Computed values

Q: What does SOGGA give for Pt4Cu5Al3 (space group P3m1, #156)?
A: The computed energy band gap is 0.00 eV.

Task: estimate the LDA (VWN) result for Sc5CoGa4 (space group P4/mmm).
Answer: computed energy band gap 0.00 eV

Task: estimate the DFT-LDA result for Pd7Ag (space group Fm-3m).
Answer: computed energy band gap 0.00 eV

Q: What does HSEsol give for RbAlBiH (space group P3m1)?
A: The computed energy band gap is 1.30 eV.

Q: What does AM05 give for hexagonal ZnTe (space group P63mc, #186) (+3% biaxial strain in the (11-20) plane, other dimensions held)?
A: The computed energy band gap is 0.79 eV.
As measured, ZnTe (P63mc) has a band gap of 2.3 eV (nanostructure, micro-photoluminescence of single nanowires at room temperature).

Task: estimate the HSE result for ScAuSnS4 (space group Imma).
Answer: computed energy band gap 0.64 eV

Task: estimate the GFN1-xTB (tight binding) result for TiO2 (space group P63/mmc, #194) (at 2 GPa).
Answer: computed energy band gap 3.22 eV
Experimentally, TiO2 (anatase, I41/amd) at ambient pressure has a band gap of 3.2 eV.

Task: estimate the r2SCANh result for GaAl2Sb3 (space group P3m1, #156) (P3m1 order with 33% unlike pairs).
Answer: computed energy band gap 1.14 eV